Computed values

Crystal & Symmetry & System & Method & Remark & Result & measured \\
\hline
HfIr3 & Pm-3m & - & LDA & - & density of states within about 0.2 eV of the Fermi energy 0.672 states/eV per atom; ⟨v$_{F}$⟩ 5.225 10⁵ m/s & - \\
HfTa$_{3}$Al$_{2}$C$_{2}$ & No. 156 & in the HfZr$_{3}$Al$_{2}$C$_{2}$ lattice & PBEsol & - & density of states within about 0.2 eV of the Fermi energy 0.418 states/eV per atom & - \\
hcp Cd & - & - & r2SCAN & - & density of states within about 0.2 eV of the Fermi energy 0.265 states/eV per atom & - \\
fluorite-type PtGa$_{2}$ & - & in the AuGa$_{2}$ lattice & r2SCAN & - & density of states within about 0.2 eV of the Fermi energy 0.408 states/eV per atom; ⟨v$_{F}$⟩ 10.07 10⁵ m/s; orientationally averaged unscreened plasma frequency 7.891 eV; product of resistivity and electron mean free path, averaged over directions 8.681 10⁻¹⁶ Ω m² & - \\
B2 CoAl & - & (111) plane strained biaxially by +1.5% & PBEsol & - & density of states within about 0.2 eV of the Fermi energy 0.441 states/eV per atom; ⟨v$_{F}$⟩ 3.107 10⁵ m/s; orientationally averaged unscreened plasma frequency 4.021 eV; in-plane Drude plasma frequency 4.010 eV; unscreened plasma frequency along c 4.043 eV; product of resistivity and electron mean free path, averaged over directions 16.88 10⁻¹⁶ Ω m² & - \\
RuCu$_{2}$Al & No. 216 & - & PBEsol & doubtful & density of states within about 0.2 eV of the Fermi energy 0.364 states/eV per atom & - \\
Ti$_{3}$AlB & No. 221 & - & PBEsol & - & density of states within about 0.2 eV of the Fermi energy 0.594 states/eV per atom; Voigt–Reuss–Hill shear modulus 104.6 GPa; aggregate Young's modulus Y (VRH) 250.1 GPa; C11 328.1 GPa; C12 41.46 GPa; C44 84.55 GPa & - \\
Sn$_{2}$Co & No. 140 & - & r2SCAN & - & density of states within about 0.2 eV of the Fermi energy 0.455 states/eV per atom; orientationally averaged unscreened plasma frequency 4.638 eV; in-plane Drude plasma frequency 4.989 eV; unscreened plasma frequency along c 3.839 eV; product of resistivity and electron mean free path, averaged over directions 14.03 10⁻¹⁶ Ω m²; (ρλ)_ab 12.19 10⁻¹⁶ Ω m² & - \\
YCd & No. 221 & - & PBEsol & - & density of states within about 0.2 eV of the Fermi energy 1.151 states/eV per atom; ⟨v$_{F}$⟩ 3.028 10⁵ m/s; Voigt–Reuss–Hill shear modulus 30.70 GPa; aggregate Young's modulus Y (VRH) 79.47 GPa; C11 86.07 GPa; C12 53.62 GPa & - \\
Pt & Fm-3m & - & PBEsol & - & density of states within about 0.2 eV of the Fermi energy 1.784 states/eV per atom; ⟨v$_{F}$⟩ 4.430 10⁵ m/s; orientationally averaged unscreened plasma frequency 8.838 eV; product of resistivity and electron mean free path, averaged over directions 3.474 10⁻¹⁶ Ω m² & plasma energy = 5.15 eV (Drude fit by eye to infrared optical constants) \\
W$_{3}$Ag & No. 221 & - & PW91 & - & density of states within about 0.2 eV of the Fermi energy 0.541 states/eV per atom; ⟨v$_{F}$⟩ 6.433 10⁵ m/s & - \\
NiAg & No. 141 & - & PBE & - & density of states within about 0.2 eV of the Fermi energy 1.177 states/eV per atom; ⟨v$_{F}$⟩ 2.196 10⁵ m/s; spin polarization near the Fermi level -53.60 %; largest atomic spin magnetic moment 0.236 Bohr magnetons & - \\
hcp Mg & P63/mmc & +0.5% biaxial strain in the (0001) plane & PBE+D3 & - & density of states within about 0.2 eV of the Fermi energy 0.422 states/eV per atom; orientationally averaged unscreened plasma frequency 7.674 eV; in-plane Drude plasma frequency 7.511 eV; unscreened plasma frequency along c 7.989 eV; product of resistivity and electron mean free path, averaged over directions 9.704 10⁻¹⁶ Ω m²; (ρλ)_ab 10.02 10⁻¹⁶ Ω m² & - \\
CsCl-type MgAu & - & - & PBEsol & - & density of states within about 0.2 eV of the Fermi energy 0.282 states/eV per atom; ⟨v$_{F}$⟩ 13.42 10⁵ m/s; Voigt–Reuss–Hill shear modulus 31.97 GPa; aggregate Young's modulus Y (VRH) 86.02 GPa; C11 109.6 GPa; C12 84.18 GPa & - \\
HfZrTi2N4 & P4/mmm & - & TPSS & - & density of states within about 0.2 eV of the Fermi energy 0.411 states/eV per atom & - \\
V3NbN4 & P4/mmm & - & r2SCAN+D3(BJ)-ATM & - & density of states within about 0.2 eV of the Fermi energy 0.763 states/eV per atom & - \\